{"compound": "orthorhombic CoSe₂", "observed": "CoSe2 (Pa-3): volume = 16.76 Å³/atom (diffraction)", "method": "PBEsol", "volume [Å³/atom]": 16.4}
{"compound": "rhombohedral Ga₂MgSr", "space_group": "R3m", "method": "PBEsol", "remark": "doubtful", "Drude plasma energy (along c) [eV]": 4.268}
{"compound": "tetragonal LiCa₂SrBa", "space_group": "P4/mmm", "method": "HSE06", "remark": "doubtful: it includes the strain energy of another functional's geometry", "energy of formation [eV/atom]": 0.11}
{"compound": "W2NiPt", "space_group": "Pmmm", "system": "on the lattice of W2RuPt", "method": "PBEsol", "theoretical band gap [eV]": 0.00}
{"compound": "CuCd2As2O8", "space_group": "P-1", "method": "PBEsol", "energy of formation [eV/atom]": -1.18}
{"compound": "tetragonal FeTi₄S₄", "space_group": "I4/m", "method": "HSE06", "energy of formation [eV/atom]": -1.32}
{"compound": "orthorhombic CuNi", "space_group": "Amm2", "method": "HSE06", "remark": "doubtful", "volume [Å³/atom]": 12.0}
{"compound": "tetragonal Cd₃BeS₄", "space_group": "I4̄2m", "method": "N12", "lowest optical phonon at the zone centre (negative if imaginary) [cm⁻¹]": 67.83}
{"compound": "PtPd2Al", "space_group": "I4/mcm", "method": "MACE-MPA-0 (machine-learned potential)", "bulk modulus [GPa]": 163}
{"compound": "In2AlGaN3As", "space_group": "Pm", "method": "HSE12s", "density of states within about 0.4 eV of the Fermi level [states/eV per atom]": 0.074, "energy of mixing from In2Al2N3As and In2Ga2N3As in the Pm structure [meV/atom]": -4.545}
{"compound": "delafossite AlCuO₂", "space_group": "R3̄m", "system": "under biaxial strain of -3% in the (112̄0) plane", "method": "rigid-ion Morse (force field)", "energy relative to the unstrained cell [meV/atom]": 33.51, "mean in-plane stress, positive in tension [GPa]": -19.33}
{"compound": "monoclinic Sn₂ZnMgAs₄", "space_group": "Pc", "method": "HSE06", "density [g/cm³]": 4.889, "mean distance to the nearest neighbour [Å]": 2.536, "lattice constant a [Å]": 6.921, "lattice constant b [Å]": 7.294, "lattice constant c [Å]": 10.91, "β of the conventional cell [°]": 129.4}